DFT results

PBEsol predicts that SrFI in P6₃/mmc has a lowest Γ-point phonon frequency excluding acoustic modes (imaginary reported as negative) of 53.94 1/cm.
PBE predicts that HfZrNi6 in P-6m2 has an a of 5.298 Å, a unit-cell parameter c of 4.302 Å, a crystal density of 9.874 g/cm³, a mean distance to the closest neighbouring atom of 2.529 Å, a minimum first-shell distance around Ni of 2.483 Å and a maximum first-shell Ni–neighbour separation r_max of 2.815 Å.
PBE predicts that intermetallic MgMo₄Al in C2/m (+2.4% biaxial strain in the (001) plane) has a density of electronic states g(E) within roughly 0.2 eV on either side of the Fermi level of 0.770 states/eV per atom.
PBE gives Mg₂STe in P3m1 (+2.4% biaxial strain in the (11-20) plane) a volume of 29.1 A^3/atom.
LDA predicts that Ga7P4As3 in R3 has a calculated band gap of 1.12 eV.
PBEsol gives SnSiO4 in Cmmm (+2% biaxial strain in the (001) plane) (remark: without LO-TO splitting) a maximum zone-center phonon frequency (no LO-TO splitting) of 787 1/cm.
PET-OMAD-S (machine-learned potential) predicts that B₇N₆P in I4̄m2 has a Hill shear modulus of 308.5 GPa, an E_Hill of 699.6 GPa, a stiffness matrix element C11 of 706.9 GPa, a stiffness matrix element C12 of 31.62 GPa, a stiffness matrix element C13 of 184.3 GPa and a stiffness matrix element C33 of 659.5 GPa.
WC predicts that HfZrO4 in Cmmm has a calculated smallest valence-to-conduction band gap at the same k-point of 3.639 eV.
PET-OMat-S (machine-learned potential) gives Ga₂InAs₂Sb in Imm2 a ΔHf of -0.21 eV atom⁻¹.
LDA predicts that K₂SeO in P6₃mc has an effective mass of electrons of 0.68 m0.
PBE predicts that CsLiTa2O6 in R3m has a directionally averaged hole effective mass (harmonic mean) of 1.718 m0.
LDA predicts that PbMgSe₂ (lead magnesium selenide) in P3m1 (remark: doubtful: it includes the strain energy of another functional's geometry) has a ΔHf of -0.76 eV atom⁻¹.
LDA+SOC gives intermetallic Ta₂Mo₃Co₃ in Amm2 (at 10 GPa) a density of electronic states g(E) within roughly 0.2 eV on either side of the Fermi level of 1.225 states/eV per atom.
PBE gives Mn3Ru3Sn2 in P4mm (remark: doubtful) a volume of 15.6 A^3/atom.
PBEsol gives LaYTa₂O₈ (lanthanum yttrium tantalum oxide) in C2 an a of 7.050 Å, a lattice parameter b of 11.12 Å, a unit-cell parameter c of 5.084 Å, a crystal density of 7.757 g/cm³, a mean distance to the closest neighbouring atom of 1.978 Å and a conventional unit-cell parameter β of 129.6 degrees.
PBEsol gives InCu₃O₂ (indium copper oxide) in R3̄m (+1.6% biaxial strain in the (0001) plane) an a of 5.832 Å, a unit-cell parameter c of 9.545 Å, a crystal density of 5.979 g/cm³, a mean distance to the closest neighbouring atom of 1.938 Å, a minimum first-shell distance around In of 2.454 Å and a maximum first-shell In–neighbour separation r_max of 2.454 Å.
LDA predicts that MnFeAs (manganese iron arsenide) in P4/nmm has a density of electronic states g(E) within roughly 0.4 eV on either side of the Fermi level of 0.899 states/eV per atom and a largest atomic spin magnetic moment of 2.826 Bohr magnetons. In the lab, MnFeAs (P4/nmm) shows an ordered moment of 3.6 μB (for Mn, neutron diffraction).
MACE-MPA-0 (machine-learned potential) gives ReWS₃Se in Cm (remark: doubtful: it includes the strain energy of another functional's geometry) a ΔHf of -0.51 eV atom⁻¹.
rVV10 predicts that Sn₄Si₄Te₉S₃ in P1 has an effective mass of electrons of 0.43 m0.
RPBE gives InN (indium nitride) a volume of 16.4 A^3/atom. Experiment gives it a volume of 15.39 Å³/atom (diffraction).
r2SCAN gives PbGeSiO6 in P2 a crystal density of 4.247 g/cm³, a mean distance to the closest neighbouring atom of 1.702 Å, an a of 5.409 Å, a lattice parameter b of 6.008 Å, a unit-cell parameter c of 5.516 Å and a conventional unit-cell parameter β of 118.2 degrees.
LDA gives TiSSe in R3m (remark: doubtful) a density of electronic states g(E) within roughly 0.2 eV on either side of the Fermi level of 0.294 states/eV per atom.
MACE-MPA-0 (machine-learned potential) gives intermetallic Au₂Cu₂InBi in I4mm a volume of 19.7 A^3/atom.
PBE+D3(BJ) predicts that epsilon-GaTe in P-6m2 has a crystal density of 5.498 g/cm³, a mean distance to the closest neighbouring atom of 2.563 Å, an a of 4.080 Å, a unit-cell parameter c of 16.54 Å and a mean Te-site bond distance (CN = 3) of 2.680 Å. In the lab, GaTe (monoclinic, C2/m) shows a density of 5.44 g/cm³.
PBEsol+D3(BJ) gives Mg₃Sb₂ (magnesium antimonide) in P3̄m1 (remark: without LO-TO splitting) a maximum zone-center phonon frequency (no LO-TO splitting) of 260 1/cm.
PBE predicts that CuScSe₂ (copper scandium selenide) in I4₁/amd has a ΔHf of -0.95 eV atom⁻¹.
LDA predicts that ZrBeSi (zirconium beryllium silicide) in P6₃/mmc (-3% biaxial strain in the (11-20) plane, other dimensions held) (remark: without LO-TO splitting) has a maximum zone-center phonon frequency (no LO-TO splitting) of 749 1/cm.
SevenNet-l3i5 (machine-learned potential) gives intermetallic Au₂Cu in P3̄m1 (+0.75% biaxial strain in the (0001) plane) a volume of 16.4 A^3/atom.
HSE06@PBE predicts that Li2TaNbO6 in R-3 (+0.8% uniaxial strain along [0001]) has a calculated smallest valence-to-conduction band gap at the same k-point of 5.020 eV.
WC gives VTi₆SiC₄ in P6̄m2 (+3% biaxial strain in the (10-10) plane) (remark: doubtful: the run may have ended in a false, metastable or unconverged electronic or spin state) a density of electronic states g(E) within roughly 0.4 eV on either side of the Fermi level of 0.551 states/eV per atom and a largest atomic spin magnetic moment of 0.000 Bohr magnetons.
r2SCAN predicts that orthorhombic PVO₄ in Cmcm (spins alternating (001) planes) has a net magnetic moment μ of 0.00 μB per atom.
LDA predicts that In₂PCl in P6̄m2 has a volume of 31.8 A^3/atom.